At the PBEsol level, the (010) facet of BeHg₅Te₆ [Cm, monoclinic] (20.2 Å film) shows an IP of 4.9 eV. According to HSE06, an Al atom occupying a Zn lattice site (AlZn) in Cd₂Mg₃S₆Zn [P3m1, trigonal] (1 in 4) (remark: doubtful: it includes the strain energy of another functional's geometry) has a ΔE_sub of 0.9 eV. According to PBEsol, the (110) facet of AgAlCuTi [P4mm, tetragonal] (8.0 Å film) has an electronic DOS in a window of about ±0.2 eV centered on the Fermi energy of 0.881 states/eV per atom. At the HSE06 level, a neutral Se vacancy (site 1 of 3) in SnGe4Se3Te2 [Cm] (30-atom cell, from the pure elements) (remark: doubtful: it includes the strain energy of another functional's geometry) shows a formation enthalpy of 2.2 eV. According to r2SCAN, AuCu₄ [Immm, orthorhombic] has a unit-cell edge length a of 2.674 Å, a cell length b of 3.539 Å and a unit-cell parameter c of 13.48 Å. At the LDA level, the (010) facet of TiZn₆Zr₅ [Cmmm, orthorhombic] (20.7 Å film) (remark: doubtful: it includes the strain energy of another functional's geometry) shows a specific surface energy of 2.0 J m-2. At the r2SCAN level, the (010) facet of FeB₄ (iron tetraboride) [Pnnm, orthorhombic] (7.9 Å film) shows a calculated bandgap of 0.0 eV. In experiments on bulk FeB4 (Pnnm), the band gap is 0 eV (a metal, no gap). At the LDA level, BaBi₂Li₄ [R-3m, rhombohedral] shows a calculated bandgap of 0.4 eV. According to PBEsol, TaMnRh6 [P4/mmm] has a magnetic moment of 0.3 μB per atom. According to LDA, BaCaPt3Cu [R3m] has a calculated bandgap of 0.0 eV. According to PBEsol, AgZr₅ [P4/mmm, tetragonal] has an electronic DOS in a window of about ±0.4 eV centered on the Fermi energy of 1.050 states/eV per atom. According to r2SCAN, LaNiIn [P-62m] has a formation enthalpy of -0.5 eV per atom.